Calculated properties

Cs2Li4Te3 [No. 139]
functional: r2SCAN
volume: 31.2 Å³/atom

BiCdO2Br [Amm2]
functional: r2SCAN+rVV10
volume: 19.9 Å³/atom

SbAsO3 [No. 146]
functional: r2SCAN+rVV10
volume: 18.4 Å³/atom
experiment: SbAsO3 (P21/c): volume 16.33 Å³/atom (diffraction)

Rb2Nb2P2S11 [No. 11]
functional: r2SCAN+rVV10
volume: 25.3 Å³/atom
experiment: volume 25.52 Å³/atom (diffraction)

LaYbAl4 [No. 216]
functional: r2SCAN
volume: 21.2 Å³/atom

(HNO3)2(Cl2) [P-1]
functional: r2SCAN+D4
volume: 14.2 Å³/atom

Li2ZnAl2S5 [Pna21]
functional: r2SCAN
volume: 19.8 Å³/atom

K2LiAlSb2 [No. 115]
functional: PBE
volume: 29.9 Å³/atom

MnFe4B2P [I4/mcm]
functional: r2SCAN
volume: 9.8 Å³/atom

Fe2V2O5(PO4)2 [No. 5]
functional: r2SCAN+U
volume: 20.8 Å³/atom

ThTc2Ru2B4 [No. 77], no spin
functional: r2SCAN
volume: 12.8 Å³/atom

Na3Cu2(PO4)3 [No. 15]
functional: r2SCAN
volume: 11.5 Å³/atom

Sr2CoFeO6 [No. 139]
functional: r2SCAN
volume: 11.3 Å³/atom

KCuHfTe3 [No. 11]
functional: r2SCAN
volume: 30.3 Å³/atom

Cs2TlAcI6 [Fm-3m]
functional: HSEsol
volume: 55.3 Å³/atom

V2O2N [No. 12]
functional: r2SCAN
volume: 10.8 Å³/atom

CdGa2GeAs4 [I-42m]
functional: r2SCAN+rVV10
volume: 23.7 Å³/atom

TaFe3 [P-4m2]
functional: r2SCAN
volume: 13.1 Å³/atom

lead nickelate (PbNiO3) [No. 62]
functional: r2SCAN+U
volume: 11.3 Å³/atom

K2NiBr3Cl [No. 71]
functional: r2SCAN+rVV10
volume: 27.8 Å³/atom

HfCo3B2 [R-3m]
functional: PBE
volume: 10.2 Å³/atom
experiment: HfCo3B2 (P6/mmm): volume 10.27 Å³/atom (diffraction)

RbSc2SbS5 [C2/m]
functional: r2SCAN+rVV10
volume: 25.1 Å³/atom

BaAg2PbS3 [P21/m]
functional: HSE06
volume: 25.1 Å³/atom

hollandite titanium dioxide
functional: r2SCAN
volume: 12.8 Å³/atom
experiment: TiO2 (P42/mnm): volume 10.41 Å³/atom (diffraction)